- beta1-Cu3Al (space group Fm-3m): PET-OMat-S (machine-learned potential) VRH shear modulus G 40.28 GPa, Young's modulus E in the Hill approximation 109.7 GPa, single-crystal elastic constant C11 141.4 GPa, single-crystal elastic constant C12 128.0 GPa, single-crystal elastic constant C44 104.3 GPa, VRH Poisson's ratio 0.362 [observed: Cu3Al (bcc, Im-3m): Young's modulus = 81.4 GPa (polycrystal, 873 K)]
- B2 TiCo (space group Pm-3m): r²SCAN+rVV10 DOS within ~0.2 eV of EF 0.614 states/eV per atom, mean Fermi speed 4.126 10⁵ m/s, largest atomic spin magnetic moment 1.363 μB
- Bi4Se3Te3, 2D slab, at the lattice parameters of Bi4S3Te3: PBE+D4 ionization energy 5.6 eV
- TaMoC2 (space group #187): PBEsol DOS within ~0.2 eV of EF 0.433 states/eV per atom, mean Fermi speed 5.798 10⁵ m/s
- wurtzite BeSe: PBEsol volume per atom 17 Å^3/atom
- W3Al (space group #223): PBEsol (remark: doubtful) single-crystal elastic constant C12 132.6 GPa
- Zr4Co7Ge6 (space group #229), (001) in-plane biaxial strain of -0.8%: PET-OMat-S (machine-learned potential) E(ε) − E(0) 1.831 meV per atom, ⟨σ∥⟩ (tension positive) -2.538 GPa
- Na6SbBi (space group #187), ε_[1-100] = +0.5%, uniaxial: LDA (remark: doubtful: the gap is so narrow that the bands may be crossed or inverted) calculated band gap Eg 0.1 eV
- BaHfZn2 (space group #123): r2SCAN volume per atom 23 Å^3/atom
- Tl2ZnCl4 (space group #4): TPSS (remark: doubtful: it includes the strain energy of another functional's geometry) E_f -1.1 eV/atom
- SnTiN2Cl2 (space group #25): PBE+D3(BJ) density ρ 4.073 g/cc, average distance from each atom to its closest neighbor 2.199 Å, lattice parameter along the a axis 3.415 Å, length of lattice vector b 3.977 Å, lattice parameter c 7.970 Å
- AlSb (space group #194): PBE volume per atom 24 Å^3/atom [observed: AlSb (F-43m): volume = 28.86 Å³/atom (diffraction)]
- zinc blende SiGe: HSE06 calculated lowest direct bandgap 2.278 eV
- MgZn7O8 (space group #160), (10-10) in-plane biaxial strain of -1.5%: PBE effective mass of electrons 0.16 m_0
- NiPt (space group #187), ε_[0001] = +1.2%, uniaxial: LDA total magnetic moment per atom 0.5 μ_B/atom [observed: unstrained NiPt (disordered, Fm-3m): saturation moment per atom = 0.25 μB (disordered, vibrating sample magnetometer)]
- Ba2CaIrO6 (space group #225): PBE (remark: not the ground state) largest atomic spin magnetic moment 1.130 μB
- Mg3Zn5O8 (space group Cm), -1.5% biaxial strain in the (100) plane: LDA effective mass of electrons 0.22 m_0
- GeSi3 (space group P2/m), +1.6% biaxial strain in the (001) plane: PBEsol lattice parameter along the a axis 6.492 Å, length of lattice vector b 3.940 Å, lattice parameter c 6.641 Å, density ρ 3.067 g/cc, average distance from each atom to its closest neighbor 2.370 Å, d_min(Ge–first shell) 2.408 Å
- Nb2SSe3 (space group #187), (0001) in-plane biaxial strain of +0.5%: GFN1-xTB (tight binding) DOS within ~0.4 eV of EF 1.061 states/eV per atom, E(ε) − E(0) 0.486 meV per atom, ⟨σ∥⟩ (tension positive) 0.496 GPa
- LaScAl2O6 (space group #164): PBEsol hole effective mass (harmonic mean over directions) 1.661 m_0
- Sr3TiMoO7 (space group #107): PET-OMat-S (machine-learned potential) volume per atom 14 Å^3/atom
- FePd2PtNi4 (space group #99), ε_[001] = +1.5%, uniaxial: PBE total magnetic moment per atom 0.8 μ_B/atom
- Nb4AlTe8 (space group #216), (111) in-plane biaxial strain of -3%: r2SCAN DOS within ~0.4 eV of EF 0.405 states/eV per atom
- zinc blende AlAs (space group #216): r2SCAN volume per atom 23 Å^3/atom [observed: volume = 22.67 Å³/atom (diffraction)]